Computed values

Fe₃GaB [Pm3̄m]; DFT-r2SCAN; net magnetization 1.21 μ_B/atom
CsO [Immm]; WC; direction-averaged hole mass m_h (harmonic mean) 1.512 m_e
TaWC₂ [Pmm2], (001) biaxial strain, ε = +1%; rSCAN; N(E) within ~0.2 eV of E_F 0.609 states/eV per atom; average electron speed at the Fermi level 3.732 10⁵ m/s
Sn₅SbAs₆ [Cm]; rev-vdW-DF2; N(E) within ~0.4 eV of E_F 0.417 states/eV per atom
In3AlGa2N6 [P31m]; B3LYP; calculated minimum direct energy gap 2.134 eV
ilmenite NaSbO₃, (0001) biaxial strain, ε = +2.4%; DFT-PBE; cell length a 5.514 Å; c-axis length 16.07 Å; mass density 4.540 g/cm3; mean distance to the closest neighbouring atom 2.106 Å; shortest Sb–neighbor distance in the first coordination shell 2.037 Å; longest Sb–X distance (X = first-shell neighbor) 2.063 Å; vs measured: unstrained NaSbO3 (E2_2 (ilmenite type), R-3): a = 5.33, c = 15.98 Å; unstrained NaSbO3 (brizziite, R-3): density = 4.82 g/cm³ (specific gravity)
GaAl₃N₄ [Pm], under uniaxial strain of -3% in the [100] direction; PBE0@PBE; calculated band-gap energy 5.35 eV; vs measured: Al0.75Ga0.25N (alloy, wurtzite, P63mc): band gap = 5.25 eV (film, 300 K, deep-UV photoluminescence)
Nb₂NPO [P2/m]; DFT-PBEsol; ΔE_f -1.08 eV per atom
AlY₆Li [P6̄m2]; PET-MAD-S 1.6 (machine-learned potential); ΔE_f -0.02 eV per atom
MgCdZnO3 [Cm]; PBE+D3; average electron effective mass 0.18 m_e
SnMgO₂ [P4mm]; PBEsol+D3 (remark: doubtful: it relaxed to a cell whose proportions differ from the given one's by over 8%); calculated minimum direct energy gap 1.646 eV
CuSbTe2 [R-3m]; WC; N(E) within ~0.2 eV of E_F 0.337 states/eV per atom; average electron speed at the Fermi level 8.395 10⁵ m/s
LuYO₃ [P3m1], external pressure of 10 GPa; HSE06@PBE (remark: doubtful: the k-points may have missed a band edge, or a crossing of bands); calculated band-gap energy 6.42 eV
C₃Si₂ [R3m], -3% biaxial strain in (112̄0), no Poisson relaxation; MACE-MPA-0 (machine-learned potential); energy difference ΔE with respect to the unstrained lattice 30.60 meV/atom; mean in-plane stress (negative in compression) -17.77 GPa
HfAl [P-6m2], +2% uniaxial strain along [1-100]; DFT-PBEsol; N(E) within ~0.2 eV of E_F 1.083 states/eV per atom; average electron speed at the Fermi level 3.771 10⁵ m/s; energy difference ΔE with respect to the unstrained lattice 1.644 meV/atom; applied uniaxial stress (σ > 0 for tension) 1.572 GPa
PtNiGe [Amm2]; DFT-PBEsol; cell volume per atom 13.6 Å³ per atom
cubic perovskite SrTiO₃, (001) biaxial strain, ε = +1%; PET-OMAD-S (machine-learned potential); energy difference ΔE with respect to the unstrained lattice 2.617 meV/atom; mean in-plane stress (negative in compression) 3.495 GPa
K₂NiAs₂ [Cmcm], (100) biaxial strain, ε = -2.4%; DFT (LDA); energy difference ΔE with respect to the unstrained lattice 4.899 meV/atom; mean in-plane stress (negative in compression) -1.349 GPa
Cd₅Sn [R32], (0001) biaxial strain, ε = +2%; revPBE; cell volume per atom 25.6 Å³ per atom
GeSe, 2D sheet; DFT-HSE06; calculated minimum direct energy gap 1.562 eV
MgNiO2 [R-3m]; mBJ; direction-averaged hole mass m_h (harmonic mean) 2.037 m_e; largest on-site spin moment 1.767 μ_B
MnFeNi₆ [P4/mmm], -3% biaxial strain in (001), no Poisson relaxation; PET-OMat-S (machine-learned potential); energy difference ΔE with respect to the unstrained lattice 24.82 meV/atom; mean in-plane stress (negative in compression) -12.93 GPa
Pd₂Si [Fm3̄m], (001) biaxial strain, ε = +1%; BLYP; min. optical phonon freq. at Γ (imag. as negative) 147.0 1/cm
HfP2S6 [Fdd2]; DFT-PBEsol; ΔE_f -0.69 eV per atom